DFT results

At the PET-OMat-S (machine-learned potential) level, Ru5Rh (Pmm2, No. 25) (+2% (001) biaxial strain, out-of-plane dimension fixed) shows an energy difference ΔE with respect to the unstrained lattice of 23.52 meV per atom and an average in-plane stress (tensile positive) of 12.96 GPa.
At the mBJ level, Cd3Mg4O7 (Imm2) (-0.5% uniaxial strain along [010]) shows a calculated band gap of 2.98 eV.
According to DFT (PBEsol), Ta5MoC3N3 (P3m1, No. 156) (+1% uniaxial deformation along [11-20]) has an avg. transverse strain εT of -0.229 %.
At the GW (G0W0 from PBE) level, SnWO5 (Pm, No. 6) (+2.25% equibiaxial strain in (010)) shows a calculated direct gap Eg,dir of 3.034 eV.
At the GW (G0W0 from PBE) level, ordered Ga0.5Al0.5P0.5As0.5 (R3m, No. 160) (+1% equibiaxial strain in (11-20)) shows a calculated band gap of 1.76 eV.
According to DFT (PBEsol), β-trisilicon tetranitride (+0.5% equibiaxial strain in (0001)) (remark: doubtful) has an electron effective mass m* of 0.50 m_e. As measured, Si3N4 (amorphous) has an electron mass of 0.5 m_e (film, approximate value).
At the MACE-MPA-0 (machine-learned potential) level, PbCaFeTaO6 (F-43m, No. 216) (remark: without LO-TO splitting) shows an ω_max(Γ) of 736 cm⁻¹.
According to PW91, ordered Sn0.5Si0.125Ge0.375 (Cm, No. 8) has a calculated band gap of 0.00 eV.
At the DFT (PBE) level, copper shows an elastic stiffness c44 of 77.91 GPa, a Poisson's ratio from the Hill-averaged bulk and shear moduli of 0.338, a longitudinal wave speed cL in a polycrystal of 4.830 km/s, a polycrystalline transverse sound velocity of 2.390 km/s and a Debye temperature from elastic constants of 348.6 K. When Cu (Fm-3m) is measured, the C44 is 75 GPa (cubic, single crystal, 298 K), the Poisson's ratio is 0.343 (A1 (fcc)), the longitudinal speed of sound is 4.7 km/s (polycrystal, 293 K), the transverse speed of sound is 2270 m/s (298 K, rolled) and the Debye temperature is 320 K (approximate, rounded value).
At the rigid-ion Morse (force field) level, ordered Ca0.5Sr0.5TiO3 (P4mm, No. 99) (+3% (001) biaxial strain, out-of-plane dimension fixed) (remark: doubtful) shows an energy difference ΔE with respect to the unstrained lattice of 23.49 meV per atom and an average in-plane stress (tensile positive) of 9.842 GPa.
According to PBE+D3(BJ), ordered InSe0.5S0.5 (P63mc, No. 186) (under 1 GPa pressure) has a unit-cell edge length a of 3.925 Å, a cell length c of 16.21 Å, a theoretical density of 5.232 g/cc, a mean nearest-neighbor separation of 2.586 Å, a distance from sulfur to the closest atom in its first coordination shell of 2.542 Å and a maximum first-shell bond length around sulfur of 2.542 Å.
At the PET-OMAD-S (machine-learned potential) level, Al3P2As (P3m1, No. 156) shows a wavenumber of the lowest-lying optical phonon at the Brillouin zone centre (negative if imaginary) of 72.20 cm⁻¹.
According to DFT (PBE), high-temperature clinopyroxene LiCrSi2O6 (FM ordering) has a net spin moment of 0.30 μ_B/atom.
At the rev-vdW-DF2 level, GaBN2 (Aem2, No. 39) shows an electron effective mass m* of 0.54 m_e.
At the MACE-MPA-0 (machine-learned potential) level, Sr2InTaO6 (I4/m, No. 87) shows an energy relative to the C2/m phase of 4.45 meV per atom.
According to DFT (PBE), VOS (Cmmm, No. 65) has a net spin moment of 0.32 μ_B/atom.
At the DFT (PBEsol) level, ordered AlP0.5As0.25Sb0.25 (Pmm2, No. 25) (-3% equibiaxial strain in (010)) shows an energy difference ΔE with respect to the unstrained lattice of 19.58 meV per atom and an average in-plane stress (tensile positive) of -4.462 GPa.
According to DFT (PBE), CSi3 (P3m1, No. 156) (+2.4% equibiaxial strain in (0001)) has a volume of 15.5 A^3/atom.
At the DFT-LDA level, Si3H (P-3m1, No. 164) (+2% equibiaxial strain in (0001)) shows a wavenumber of the lowest-lying optical phonon at the Brillouin zone centre (negative if imaginary) of 79.62 cm⁻¹.
At the DFT (PBEsol) level, Li2SnN2 (P-3m1, No. 164) (+1.5% uniaxial deformation along [0001]) shows a unit-cell edge length a of 3.251 Å, a cell length c of 5.522 Å, a theoretical density of 5.277 g/cc, a mean nearest-neighbor separation of 2.094 Å, a distance from nitrogen to the closest atom in its first coordination shell of 2.055 Å and a maximum first-shell bond length around nitrogen of 2.251 Å.
According to DFT (PBEsol), rutile SnO2 (P42/mnm) (-2% uniaxial strain along [100]) has a volume of 12.2 A^3/atom. When unstrained SnO2 (P42/mnm) is measured, the volume is 11.92 Å³/atom (diffraction).
At the r2SCAN meta-GGA level, Cd3SSe2 (I-4m2) shows a formation energy from the elements of -0.76 eV atom⁻¹.
At the DFT (PBE) level, ZrOHCl (Pmm2) (-0.8% biaxial strain in the (001) plane) shows a calculated band gap of 0.00 eV.
At the LAK level, RhNiCuAl (P4mm, No. 99) shows an average DOS within approximately ±0.2 eV of the Fermi level of 0.637 states/eV per atom.
At the PET-OMAD-S+D3(BJ) (machine-learned potential) level, wurtzite indium(III) antimonide (-0.5% equibiaxial strain in (0001)) (remark: without LO-TO splitting) shows an ω_max(Γ) of 185 cm⁻¹. Experiment gives unstrained InSb (zinc blende, F-43m) a highest zone-centre phonon of 180 cm⁻¹ (Raman spectroscopy).
At the GW (G0W0 from PBE) level, zinc-blende Si0.5Ge0.5 shows a calculated band gap of 0.99 eV. Experimentally, Si0.5Ge0.5 (alloy, amorphous) has an optical gap of 1.45 eV (film, hydrogenated a-Si,Ge:H, about 50 at.% Ge, glow discharge, Tauc plot).
At the DFT (PBEsol) level, Ta2Cr3CN4 (Amm2, No. 38) shows a theoretical density of 10.71 g/cc, a mean nearest-neighbor separation of 2.075 Å, a unit-cell edge length a of 2.710 Å, a unit-cell edge length b of 2.793 Å, a cell length c of 24.00 Å and a mean bond length between the Cr site and its 6 nearest neighbours of 2.069 Å.
At the MS2 level, VSnS4 (Cmmm) (remark: doubtful: it includes the strain energy of another functional's geometry) shows a formation energy from the elements of -0.54 eV atom⁻¹.
At the MACE-MPA-0 (machine-learned potential) level, Zn3S2Se (P3m1, No. 156) (+3.6% equibiaxial strain in (0001)) shows an energy difference ΔE with respect to the unstrained lattice of 21.41 meV per atom and an average in-plane stress (tensile positive) of 4.200 GPa.
At the DFT (PBE) level, AgCu3Ni2Sn2 (Amm2, No. 38) (under 4 GPa pressure) shows a maximum first-shell bond length around copper of 2.906 Å and a relative change in volume ΔV/V0 of -3.101 %.
At the PET-MAD-S 1.6 (machine-learned potential) level, cubic GeTe (Fm-3m) shows a volume of 26.7 A^3/atom. In the lab, it shows a volume of 26.81 Å³/atom (diffraction).
At the DFT-LDA level, MnPdOSe (Pm, No. 6) (constrained to the CrPdOSe lattice) shows an average DOS within approximately ±0.4 eV of the Fermi level of 0.676 states/eV per atom and a largest local magnetic moment (spin contribution) of 2.558 μ_B.